AlAuHf (F-43m, cubic)
functional: PBE0
computed E_g: 1.9 eV

GaAuS2 (R-3m, rhombohedral)
functional: HSE
formation energy per atom: -0.5 eV per atom

Cu2MgSiTe4 (I-42m, tetragonal)
functional: HSE
mean atomic volume: 28 Å^3/atom

HfRhNiCu (Pmmm)
functional: WC
remark: without LO-TO splitting
highest optical phonon frequency at Γ: 250 1/cm

Sn2Mg2Sr (I4/mmm, tetragonal)
functional: r²SCAN
mean atomic volume: 28 Å^3/atom

Mo2ReS3Se2Te (Cm, monoclinic)
functional: DFT-LDA
mean atomic volume: 19 Å^3/atom

WMo3Se8 (P-6m2), +1.5% uniaxial strain along [11-20], other dimensions held
functional: PET-OMAD-S+D3(BJ) (machine-learned potential)
remark: without LO-TO splitting
highest optical phonon frequency at Γ: 354 1/cm

RuLa2Ge (Amm2, orthorhombic)
functional: PBEsol+DMFT
largest long-lived d-shell local moment in the paramagnetic state: 0.000 Bohr magnetons
largest equal-time local magnetic moment of any d shell: 1.478 Bohr magnetons
effective mass enhancement: 1.046

YInSbAsO8 (I-4m2)
functional: HSE
computed E_g: 3.5 eV

FeCo2Mg4 (I4/mmm)
functional: GGA-PBEsol
K_0: 63 GPa

Ga2LaGe2 (P-3m1, trigonal)
functional: GGA-PBEsol
mean atomic volume: 22 Å^3/atom

AgYP (P-6m2, hexagonal)
functional: HISS
computed E_g: 0.0 eV

CdS (P42/mnm, tetragonal)
functional: PET-MAD-S 1.6 (machine-learned potential)
mean atomic volume: 27 Å^3/atom
lab value: CdS (F-43m): volume = 24.81 Å³/atom (diffraction)

Be2Hg2STe3 (Pmm2), -3% biaxial strain in the (001) plane
functional: optB86b-vdW
energy difference ΔE with respect to the unstrained lattice: 10.10 meV per atom
half-trace of the in-plane stress tensor (compression negative): -2.064 GPa

InCuScY (F-43m, cubic)
functional: HSE
density of states within about 0.2 eV of the Fermi energy: 0.505 states/eV per atom
Fermi velocity averaged over the Fermi surface: 3.748 10⁵ m/s

AlNiMoW (F-43m, cubic), constrained to the TaMoNiAl lattice
functional: HSE
computed E_g: 0.0 eV

ordered CaZn0.5Cd1.5GaAl (C2, monoclinic), under +2.25% shear between [001] and [010]
functional: r²SCAN
computed E_g: 0.0 eV

CdI2-type SiS2, under +2.4% shear between [11-20] and [0001]
functional: r²SCAN+rVV10
avg. NN distance r_NN: 2.302 Å
shortest S nearest-neighbour distance: 2.302 Å
maximum distance from S to its first-shell neighbors: 2.306 Å

ErCsS2 (R-3m, rhombohedral), +2.4% (0001) biaxial strain, out-of-plane dimension fixed
functional: GGA-PBEsol
avg. NN distance r_NN: 2.941 Å
shortest Cs nearest-neighbour distance: 3.485 Å
maximum distance from Cs to its first-shell neighbors: 3.485 Å

Mo3Al (Immm)
functional: HSE
remark: without LO-TO splitting
highest optical phonon frequency at Γ: 381 1/cm

Ti4RhCu3 (P4mm)
functional: vdW-DF-cx
remark: doubtful: it includes the strain energy of another functional's geometry
formation energy per atom: -0.3 eV per atom

chalcopyrite AlCuS2 (I-42d, tetragonal), -3% isotropic strain within the (110) plane
functional: HISS
minimum optical phonon frequency ω_min at the Γ point (imaginary modes negative): 78.36 1/cm

MoBiAs (C2/m)
functional: r²SCAN
remark: without LO-TO splitting
highest optical phonon frequency at Γ: 272 1/cm

Rh5Mg (P-62m, hexagonal), +1% isotropic strain within the (0001) plane
functional: MACE-MPA-0 (machine-learned potential)
mean atomic volume: 15 Å^3/atom